Q: What does vdW-DF-cx give for orthorhombic Co2Ge (dicobalt germanide) (Pnma, No. 62)?
A: The N(E) within ~0.4 eV of EF is 1.061 states/eV per atom, the spin polarization near the Fermi level is -14.18 % and the largest atomic spin magnetic moment is 0.475 μB.

Q: What does r2SCAN give for rhombohedral Hf5C4N (R-3m, No. 166)?
A: The N(E) within ~0.2 eV of EF is 0.136 states/eV per atom.

Task: estimate the PET-MAD-S 1.6 (machine-learned potential) result for NbWAl6 (P4/mmm).
Answer: volume 15.2 Å3/atom

Task: estimate the PET-OMat-S (machine-learned potential) result for tetragonal SrCd2Ag (P4/mmm, No. 123) (in the unit cell of SrIn2Ag).
Answer: softest optical mode frequency at q = 0 (negative if unstable) 48.62 cm^-1

Task: estimate the PET-OMat-S (machine-learned potential) result for β-LiPb (Pm-3m, No. 221).
Answer: volume 22.7 Å3/atom
Experimentally, it has a volume of 21.84 Å³/atom (diffraction).

Q: What does PBEsol give for orthorhombic FeCoPt (Imm2, No. 44)?
A: The lattice parameter along the a axis is 2.632 Å, the b lattice parameter is 3.568 Å, the c is 7.940 Å, the mass per unit volume is 13.80 g/cc, the average nearest-neighbor distance ⟨dNN⟩ is 2.551 Å and the distance from platinum to the closest atom in its first coordination shell is 2.591 Å.

Task: estimate the PBE result for gallium-I (ε_[010] = +1.6%, uniaxial).
Answer: N(E) within ~0.2 eV of EF 0.199 states/eV per atom

Task: estimate the r2SCAN result for a two-dimensional crystal of AgNbCl6 (in the unit cell of NaNbCl6).
Answer: electron affinity (EA) 5.40 eV

Q: What does PET-MAD-S 1.6 (machine-learned potential) give for rhombohedral HfCoGe2Si2 (R3m, No. 160) ((11-20) biaxial strain, ε = -1%)?
A: The volume is 15.9 Å3/atom.

Q: What does BLYP give for tetragonal YSc2As3 (P4/mmm, No. 123)?
A: The calculated band-gap energy is 0.00 eV.

Task: estimate the Stillinger-Weber (force field) result for wurtzite mercury sulfide (P63mc, No. 186).
Answer: volume 25.1 Å3/atom
Experiment gives HgS (F-43m) a volume of 25.05 Å³/atom (diffraction).

Task: estimate the PET-OMAD-S (machine-learned potential) result for rhombohedral Ti2VTa2C5 (R-3m, No. 166) ((0001) biaxial strain, ε = +3%).
Answer: strain energy Es 27.31 meV per atom and mean in-plane stress (negative in compression) 14.11 GPa

Task: estimate the PBEsol result for Ge5C3 (P3m1) (at 12 GPa).
Answer: N(E) within ~0.2 eV of EF 0.264 states/eV per atom

Q: What does SevenNet-0 (machine-learned potential) give for monoclinic CaCH2O3Cl (C2/m, No. 12)?
A: The volume is 12.3 Å3/atom.
In the lab, CaCH2O3Cl (C2/m) shows a volume of 11.88 Å³/atom (diffraction).

Task: estimate the PET-OMAD-S (machine-learned potential) result for tetragonal thallium indium ditelluride.
Answer: volume 31.5 Å3/atom
When TlInTe2 (I4/mcm) is measured, the volume is 32.38 Å³/atom (diffraction).

Q: What does PBEsol give for rhombohedral Ag4AsF (R-3m, No. 166)?
A: The enthalpy of formation is -0.19 eV/atom.

Q: What does r2SCAN give for rhombohedral Cu3TeS3Cl (R3m, No. 160) ((11-20) biaxial strain, ε = +1%) (remark: doubtful)?
A: The ⟨ε∞⟩ is 8.791 and the orientationally averaged refractive index in the long-wavelength limit is 2.965.

Q: What does PET-OMAD-S (machine-learned potential) give for TaZrTe4 (P2/m) (remark: doubtful: it includes the strain energy of another functional's geometry)?
A: The enthalpy of formation is -0.60 eV/atom.

Task: estimate the PBEsol result for SbB3N4 (P-6m2).
Answer: N(E) within ~0.2 eV of EF 0.291 states/eV per atom

Task: estimate the PET-OMat-S (machine-learned potential) result for Mo2Ru3 (R-3m).
Answer: enthalpy of formation 0.13 eV/atom

Task: estimate the PBE result for trigonal ordered Cd0.25Hg0.25Zn0.5S (P3m1, No. 156) ((0001) biaxial strain, ε = +2%).
Answer: strain energy Es 5.300 meV per atom and mean in-plane stress (negative in compression) 1.902 GPa

Task: estimate the PBEsol result for In2NP (P-4m2).
Answer: enthalpy of formation 0.03 eV/atom

Task: estimate the MACE-MPA-0+D3(BJ) (machine-learned potential) result for rock-salt lithium fluoride.
Answer: Voigt–Reuss–Hill shear modulus 56.58 GPa, Hill-averaged Young's modulus 134.8 GPa, stiffness matrix element C11 136.5 GPa, stiffness matrix element C12 41.06 GPa, stiffness matrix element C44 63.41 GPa and Poisson's ratio (Voigt–Reuss–Hill average) 0.192
When it is measured, the shear modulus is 45.8 GPa (single crystal, geometric mean [C44(C11-C12)/2]^1/2 from single-crystal stiffnesses), the Young's modulus is 110 GPa, the C11 is 111.2 GPa (single crystal, 300 K), the C12 is 46 GPa (293 K), the C44 is 63.64 GPa (NaCl type, single crystal, 298 K, adiabatic) and the Poisson's ratio is 0.225.

Q: What does SCAN give for hexagonal PdGe (palladium monogermanide) (P63/mmc, No. 194) (starting prototype: NiAs) (remark: doubtful: it includes the strain energy of another functional's geometry)?
A: The E − E(Pnma) is 102.9 meV per atom.

Q: What does HSE06 give for CdMnSeTe (Cm) (-0.75% uniaxial strain along [100])?
A: The calculated band-gap energy is 1.62 eV.

Q: What does HSE06@PBE give for orthorhombic AlBAs2 (I212121, No. 24) (ε_[001] = -1%, uniaxial)?
A: The calculated smallest direct gap is 1.449 eV.

Task: estimate the PW91 result for TaMoS4 (P-6m2) (+3% biaxial strain in the (0001) plane, other dimensions held).
Answer: N(E) within ~0.2 eV of EF 0.407 states/eV per atom

Task: estimate the PBE0@PBE result for rhombohedral ordered In0.5Ga0.5Se (R3m, No. 160) ((0001) biaxial strain, ε = -1.6%).
Answer: calculated smallest direct gap 1.774 eV

Q: What does revTPSS give for tetragonal WSO6 (P4mm, No. 99) (remark: doubtful)?
A: The hole effective mass mh* harmonically averaged over directions is 1.433 mₑ.

Q: What does r2SCAN+rVV10 give for RuPdZnPb (P4mm)?
A: The volume is 16.1 Å3/atom.

Q: What does PBE give for orthorhombic YHO2 (Pnma, No. 62) (in the unit cell of ScHO2)?
A: The average nearest-neighbor distance ⟨dNN⟩ is 1.401 Å and the average Y-site bond length (6 nearest neighbors) is 2.188 Å.

Task: estimate the rev-vdW-DF2 result for orthorhombic AlBN2 (Pmmn, No. 59) (under 2 GPa).
Answer: lattice parameter along the a axis 2.764 Å, b lattice parameter 5.227 Å, c 5.056 Å, mass per unit volume 2.992 g/cc, average nearest-neighbor distance ⟨dNN⟩ 1.557 Å and distance from boron to the closest atom in its first coordination shell 1.459 Å